Calculated properties

crystal	symmetry	system	theory	remark	result	expt.
CdZn2S3	I-4m2	-	PBE+rVV10L	-	calculated Eg^dir 1.467 eV	-
HfTa2C3	Immm	(010) surface, 6.7 Å film	PET-OMAD-S (machine-learned potential)	-	surface energy σ 1.80 J/m2	-
ferroelectric NaNO2	-	-	HSE06	-	calculated Eg^dir 4.627 eV	optical gap 3.14 eV (293 K)
TiWCr2C2	P4mm	(110) surface, 6.4 Å film	PBEsol	doubtful	DOS within ~0.2 eV of EF 0.710 states/eV per atom	-
monoclinic NbNO	C2/m	-	vdW-DF-cx	-	mean atomic volume 13.6 Å^3/atom	NbNO (P21/c): volume 10.65 Å³/atom (diffraction)
rhombohedral Sb2STe2	R3m	2D sheet, 3L	PBE+D3(BJ)	-	average distance from each atom to its closest neighbor 2.900 Å; height difference Δz between the highest and lowest atoms 26.44 Å; mean spacing of neighbouring layers 9.660 Å	-
orthorhombic palladium nickel silicide PdNiSi2	Pmc21	-	PBEsol	-	cell length a 3.368 Å; length of lattice vector b 5.845 Å; c 5.351 Å; theoretical density 6.976 g/cc; average distance from each atom to its closest neighbor 2.327 Å; minimum atomic pair distance r_min 2.303 Å	-
hexagonal MoSeTe	P63mc	2D sheet, 1-layer	HSEsol	doubtful	ionization potential 5.97 eV	-